When Mo3ZrTe6I2 [P63/mmc, hexagonal] is calculated with r2SCAN+rVV10, the volume is 27.1 Å³/atom. When UHf3C4 [R-3m] is calculated with r2SCAN meta-GGA, the volume is 13.2 Å³/atom. We ran r2SCAN meta-GGA on AlVO4 [C2/m] and found that its volume is 10.6 Å³/atom. We ran r2SCAN meta-GGA on La3Nb4C7 [Immm] (no spin) and found that its volume is 15.6 Å³/atom. When Ba2Sc2B4O11 [C2/c, monoclinic] is calculated with r2SCAN meta-GGA, the volume is 12.2 Å³/atom. Experiment gives Ba2Sc2B4O11 (C2/c) a volume of 12.30 Å³/atom (diffraction). We ran r2SCAN meta-GGA on ZrHf2ScC2N2 [R3m, rhombohedral] and found that its volume is 12.1 Å³/atom. When Zn2Ga2O5 [P63/mmc] is calculated with r2SCAN meta-GGA, the volume is 10.9 Å³/atom. We ran r2SCAN0 on SrO2 [I4/mmm, tetragonal] and found that its volume is 13.7 Å³/atom. Measurements on it find a volume of 13.76 Å³/atom (diffraction). We ran DFT (PBEsol) on Nb4HfC5 [I4/mmm, tetragonal] and found that its volume is 11.2 Å³/atom. We ran r2SCAN meta-GGA on SrLa4NiS4 [Cmcm] and found that its volume is 25.6 Å³/atom. When CoLaSi [P213, cubic] is calculated with r2SCAN meta-GGA, the volume is 19.8 Å³/atom. When NiHfSb [F-43m, cubic] is calculated with r2SCAN meta-GGA, the volume is 18.6 Å³/atom. We ran r2SCAN meta-GGA on Sc3N2H3 [R-3m] and found that its volume is 8.9 Å³/atom. We ran r2SCAN meta-GGA on PtBaSb [P63/mmc, hexagonal] and found that its volume is 29.8 Å³/atom. When Cu11Bi10Sb2S23 [Pm, monoclinic] is calculated with r2SCAN meta-GGA, the volume is 22.7 Å³/atom. We ran r2SCAN meta-GGA on Ga4Ti7O16 [P63/mmc] and found that its volume is 12.5 Å³/atom. When Ag2CdSiTeS3 [Cm] is calculated with r2SCAN meta-GGA, the volume is 24.2 Å³/atom. When Na2TiAs2 [Ibam] is calculated with DFT (PBEsol), the volume is 25.1 Å³/atom. We ran HSE06+D3 on WBS3 [R3m] and found that its volume is 15.3 Å³/atom. When LaRe4Ge2 [Pnnm] is calculated with DFT (PBEsol), the volume is 17.0 Å³/atom. When NaSr2(SO4)(SeO4)(OH) [P3121] is calculated with r2SCAN meta-GGA, the volume is 13.5 Å³/atom. We ran r2SCAN meta-GGA on Re2Ca2NaCsO10 [P21/m, monoclinic] and found that its volume is 15.9 Å³/atom. We ran HSE06+D3 on GaLuS2 [R-3m, rhombohedral] and found that its volume is 22.8 Å³/atom. We ran HSE06 hybrid DFT on beta-NaFeO2-type MgSiN2 and found that its volume is 10.6 Å³/atom. We ran r2SCAN+U on rhodonite (MnSiO3) and found that its volume is 11.7 Å³/atom. Measurements on it find a volume of 11.60 Å³/atom (diffraction). We ran r2SCANh on Sr7Ag7CuHgAs8O32 [Cm, monoclinic] and found that its volume is 14.6 Å³/atom. We ran r2SCAN meta-GGA on Co20CsAs6 [Cmmm, orthorhombic] and found that its volume is 13.3 Å³/atom. We ran r2SCAN+rVV10 on Y7Sb3Se6 [P-31m, trigonal] and found that its volume is 29.1 Å³/atom. When Cs3CuMoSeS4 [P21/m] is calculated with r2SCAN+rVV10, the volume is 34.4 Å³/atom. We ran DFT (PBEsol) on AlGa2ScCa4O10 [P21/c, monoclinic] and found that its volume is 12.2 Å³/atom. When InCo6Sc12 [Im-3, cubic] is calculated with r2SCAN meta-GGA, the volume is 19.1 Å³/atom. When delta2-MoN is calculated with r2SCAN meta-GGA, the volume is 10.0 Å³/atom. In the lab, MoN (P63mc) shows a volume of 10.01 Å³/atom (diffraction).